| crystal | symmetry | case | method | remark | result | experimental value |
|---|---|---|---|---|---|---|
| β-Ga$_2$Se$_3$ | Cc, No. 9 | - | r2SCAN+rVV10 | - | E$_{form}$ -0.7 eV atom⁻¹ | Ga2Se3 (phase not stated): formation enthalpy -406 kJ/mol |
| AcMg$_6$Zn$_4$ | P$\bar{6}$m2, No. 187 | - | RPBE | - | energy of oxygen adsorption with the revised Perdew–Burke–Ernzerhof (RPBE) functional -2.31 eV | - |
| ordered In$_{0.75}$Al$_{0.25}$P | P$\bar{4}$3m, No. 215 | iron replacing aluminum | r2SCAN, against HSE06's band edges | - | acceptor energy level E$_A$ measured from the top of the valence band 1.08 eV; deepest defect level measured from the nearest band edge 0.92 eV | - |
| Cr47FeC48 | P-62m | - | r2SCAN | - | E$_{form}$ 0.1 eV atom⁻¹ | - |
| ordered Cd$_{0.25}$Zn$_{0.75}$GeN$_2$ | P1, No. 1 | - | a hybrid's calculation of manganese's light (HSE06 ΔSCF on r2SCAN+U's structure, scaled to measurement) | - | photon energy of Mn(II) emission 2.133 eV | - |
| AuVP2Se6 | P1 | - | r2SCAN+rVV10 | - | energy per unit area required to peel a layer from the bulk 17.2 meV Å⁻² | - |
| Ca$_5$Ga$_6$O$_{14}$ | Cmc2$_1$, No. 36 | zinc interstitial | the study of a defect (r2SCAN, against HSE06's band edges, with one trapped carrier's self-interaction removed) | - | defect formation energy at mid-gap under the most favorable growth conditions -0.07 eV; energy to form the interstitial from its elemental reservoir at a mid-gap Fermi level -0.07 eV | - |
| Ba$_4$Sn$_{11}$RuO$_{16}$ | P1, No. 1 | - | r2SCAN | - | density 5.88 g cm⁻³; energy relative to competing phases 176 meV atom⁻¹; E$_{coh}$ 4.73 eV atom⁻¹ | - |
| antiperovskite Nd3TlN | - | - | r2SCAN | - | modulus of rigidity 56 GPa; elastic modulus 136 GPa | - |
| Hf$_4$SiN$_3$ | P6$_3$/mmc, No. 194 | helium interstitial | r2SCAN | - | effective volume of one added helium atom 6.7 Å³; M$_{tot}$(host cell + one He atom) − M$_{tot}$(host cell) 0.00 Bohr magnetons | - |
| Ca$_3$AuSn$_3$ (001) surface | Imm2, No. 44 | - | r2SCAN | - | E$_{surf}$ 0.5 J/m² | - |
| Mn$_3$Ga$_2$O$_8$ | C2/m, No. 12 | - | HSE06 | - | calculated band gap 2.5 eV | - |
| SrMg$_4$Pd | Pmma, No. 51 | - | r2SCAN, harmonic | - | frequency of the lowest-lying optic mode at the Brillouin-zone centre (r²SCAN, imaginary taken as negative) 73 cm⁻¹; highest q = 0 phonon frequency from the analytic part of the r2SCAN dynamical matrix 294 cm⁻¹; lowest cell-doubling phonon frequency (r2SCAN, negative if imaginary) 42 cm⁻¹; frequency of the most unstable phonon mode from r2SCAN (negative, or 0 if all modes are stable) 0 cm⁻¹; max. phonon freq. (r2SCAN) 301 cm⁻¹; r2SCAN phonon frequency averaged over all modes 156 cm⁻¹ | - |
| Ca$_3$Pd$_2$ | R$\bar{3}$, No. 148 | neutral calcium vacancy, Ca-rich chemical potentials | r2SCAN | - | E$_{form}$ 1.5 eV | - |
| BaSBr | Immm, No. 71 | - | r2SCAN | - | mean atomic volume 36 Å3/atom | - |
| HoTi$_2$Al$_4$ | I4/mmm, No. 139 | - | r2SCAN | 4f levels left out | calculated band gap 0.0 eV | - |
| RbBiZnTe3 | Cmcm | (110) surface | r2SCAN+rVV10 | - | E$_{surf}$ 0.4 J/m² | - |
| HfNbGe (114) surface | I4/mmm, No. 139 | - | PBEsol | - | work function φ 4.1 eV | - |
| HfV$_2$O$_6$ | Pbcn, No. 60 | - | r2SCANh | the magnetic order is undecided | maximum magnetic moment on an individual atom 0.76 Bohr magnetons; μ$_{0M}$ 0.26 T; energy gain of the FM state over the most stable alternative spin configuration 1 meV per magnetic atom | - |
| ZrGeSb | P4/nmm | - | PBEsol | - | modulus of rigidity 82 GPa; elastic modulus 197 GPa | - |
| K$_2$Ag$_2$GeSe$_4$ | Fddd, No. 70 | - | r2SCAN+rVV10 | - | density 4.63 g cm⁻³; energy relative to competing phases -11 meV atom⁻¹; E$_{coh}$ 3.29 eV atom⁻¹ | K2Ag2GeSe4 (orthorhombic): density 4.56 g/cm³ (X-ray density) |
| Mg2HgS3 | Fdd2 | - | LDA | - | shallow-donor binding energy in the hydrogenic effective-mass approximation 38.6 meV; donor Bohr radius 20.4 Å; static dielectric constant for point-charge screening 9.2 | - |
| rutile FeF2 | P42/mnm | - | r2SCAN | - | maximum magnetic moment on an individual atom 3.39 Bohr magnetons; μ$_{0M}$ 0.00 T; energy gain of the FM state over the most stable alternative spin configuration -34.1 meV per magnetic atom | ordered moment 4 μB (for Fe, 23 K); FeF2 (amorphous): saturation moment per atom 1.3 μB (film, approximate; saturated at high field, below 21 K, magnetization) |
| ordered In$_{0.5}$Ga$_{0.5}$AlO$_3$ | C2/c, No. 15 | - | r2SCAN+rVV10 | - | bulk modulus K 127 GPa | - |